First-principles data

| Compound | Symmetry | Case | Functional | Remark | Result | measured |
|---|---|---|---|---|---|---|
| ZnPbAs2 | #122 | at 2 GPa | MACE-MPA-0 (machine-learned potential) | - | lowest Γ-point phonon frequency excluding acoustic modes (imaginary reported as negative) 46.27 cm-1 | - |
| Li2CdSiSe4 | #121 | - | DFT-r2SCAN | - | volume 23.9 Å^3/atom | - |
| HgRhNiIn | #216 | - | DFT-r2SCAN | without LO-TO splitting | highest phonon wavenumber at q = 0 (without LO–TO splitting) 177 cm-1 | - |
| CrRu2In | #166 | - | SevenNet-l3i5 (machine-learned potential) | not the ground state | formation energy per atom 0.01 eV atom⁻¹ | - |
| SrAg2Au2 | #139 | - | WC | - | lowest Γ-point phonon frequency excluding acoustic modes (imaginary reported as negative) 69.39 cm-1 | - |
| MgTi2Mo | #123 | - | DFT (LDA) | - | volume 16.8 Å^3/atom | - |
| Ca2FeCo3Si4 | #21 | - | rVV10 | - | formation energy per atom -0.55 eV atom⁻¹ | - |
| LuInSe2 | #160 | -0.5% biaxial strain in the (0001) plane | PET-MAD-S 1.6 (machine-learned potential) | - | lowest Γ-point phonon frequency excluding acoustic modes (imaginary reported as negative) 42.07 cm-1 | - |
| Ba2BiTaO6 | C2/m | -1% uniaxial strain along [001] | DFT-r2SCAN | - | static k value 101.3 | - |
| Pb7S5SeTe | #160 | - | DFT-r2SCAN | doubtful | hole effective mass (harmonic mean over directions) 0.156 m_0 | - |
| TaRhNiMn | #119 | - | DFT-r2SCAN | - | volume 13.9 Å^3/atom | - |
| L12 ZrRh3 | - | - | DFT-HSE06 | - | volume 15.0 Å^3/atom | volume = 14.68 Å³/atom (diffraction) |
| YCd2SbO6 | #146 | on the lattice of YCd2AsO6 | DFT-r2SCAN | - | static k value 14.3 | - |
| Ba2IrCu | #160 | at 1 GPa | DFT-r2SCAN | - | volume strain εV -4.536 % | - |
| TaAu3 | P4/mmm | - | DFT-PBEsol | without LO-TO splitting | highest phonon wavenumber at q = 0 (without LO–TO splitting) 171 cm-1 | - |
| Ir5Al3 | #65 | - | PET-OMat-S (machine-learned potential) | - | formation energy per atom -0.60 eV atom⁻¹ | - |
| RbCdSbBr3Cl3 | #1 | +1.6% uniaxial strain along [100] | DFT-r2SCAN | without LO-TO splitting | highest phonon wavenumber at q = 0 (without LO–TO splitting) 226 cm-1 | - |
| Na2LaScSeS3 | Pm | - | r2SCAN+SOC | - | formation energy per atom -2.02 eV atom⁻¹ | - |
| Cs3Ag2Cl2Br3 | I4/mmm | - | MACE-MPA-0 (machine-learned potential) | - | volume 39.4 Å^3/atom | - |
| AlSe | #12 | - | r2SCAN+D3(BJ) | doubtful | lattice constant c 5.729 angstrom | - |
| ordered In0.75Ga0.25P0.75As0.25 | #8 | -2.4% biaxial strain in the (001) plane | DFT (LDA) | - | volume 23.5 Å^3/atom | - |
| WPd4 | #166 | - | HISS | - | calculated VBM–CBM gap 0.00 eV | - |
| NbVRu | #107 | - | DFT-PBEsol | - | lowest Γ-point phonon frequency excluding acoustic modes (imaginary reported as negative) 161.6 cm-1 | - |
| YTa3Al8 | #160 | - | optB88-vdW | - | volume 17.1 Å^3/atom | - |
| RuPt3 | #123 | - | DFT-r2SCAN | - | phonon resistivity ρph perpendicular to c at T = 300 K 9.615 μΩ·cm; phonon-limited resistivity along the c axis at 300 K 13.44 μΩ·cm; dimensionless electron–phonon coupling λel-ph 0.404; electron mean free path (EMFP) at 300 K 6.111 nm | - |
| Lu2Si2O7 | #227 | - | DFT-PBEsol | - | bulk modulus B0 245 GPa | - |
| Ca2ScAg3 | P4/mmm | - | HSE12s | - | calculated VBM–CBM gap 0.00 eV | - |
| TaPt2Cu | #139 | - | DFT-HSE06 | without LO-TO splitting | highest phonon wavenumber at q = 0 (without LO–TO splitting) 188 cm-1 | - |
| SnTeS4 | #10 | - | rVV10 | - | volume 24.4 Å^3/atom | - |
| Ba2ZrTiSe6 | Fm-3m | - | BLYP | - | vL (polycrystal) 4.024 km s⁻¹; aggregate shear-wave velocity VS 2.054 km s⁻¹; Debye temperature from elastic wave velocities 222.4 K | - |
| InS | #166 | - | r2SCAN+D3(BJ) | - | volume 26.5 Å^3/atom | InS (Pnnm): volume = 23.29 Å³/atom (diffraction) |
| stannite-type Cu2ZnSnSe4 | - | - | DFT-r2SCAN | - | volume 23.1 Å^3/atom | volume = 22.93 Å³/atom (diffraction) |